OsOBr₂ in Immm, no. 71
functional: r²SCAN+rVV10
magnetic moment: 0.0 μB per atom

LiK₃Te in P6̄m2, no. 187
functional: r2SCAN meta-GGA
phonon-limited resistivity at 300 K: 17 μΩ cm

PdSi₃P₄ in P4̄3m, no. 215
functional: r2SCAN meta-GGA
calculated band gap: 0.5 eV

Ru₂PrSi₂ in I4/mmm, no. 139, gap: HSE06
functional: an index that was given by hand
remark: with an index that was given by hand
mask's difference in best focus between two pitches: 10.7 nm
thickness for an optical density of 3 at 193 nm: 48 nm
contrast of the mask's dense lines: 92.5 %
film's refractive index n at 193 nm: 1.31
film's extinction coefficient k at 193 nm: 2.29

ZrGeO₄ in I4₁/a, no. 88
functional: r²SCAN, at 300 K with vibrations
volume at 300 K with vibrations by r2SCAN: 10.57 Å³ per atom
experiment: volume = 10.41 Å³/atom (diffraction)

HgSr₂ in Pnma, no. 62
functional: r2SCAN meta-GGA
density: 5.42 g/cm³
energy above competing phases: 18 meV/atom
cohesive energy: 1.75 eV/atom
states at Fermi level: 0.97 per eV per atom

Y₂TeI₂ in R3̄m, no. 166
functional: r²SCAN+rVV10
formation energy: -1.5 eV per atom

InCs₃SbAs in Ima2, no. 46
functional: r²SCAN+rVV10
magnetic moment: 0.0 μB per atom

Al₆Ga₂P₆S₃ in Cmc2₁, no. 36
functional: r²SCANh
remark: without LO-TO splitting
highest zone-center phonon: 536 cm⁻¹

Pd₄BiLa₃O₁₀ in Pm, no. 6
functional: r2SCAN meta-GGA
volume: 14 Å³ per atom

Hg2In4Pb3 in P-3m1
functional: r2SCAN meta-GGA
volume: 28 Å³ per atom

MoTi₃C₃ in Cmcm, no. 63
functional: r2SCAN meta-GGA
bulk modulus: 246 GPa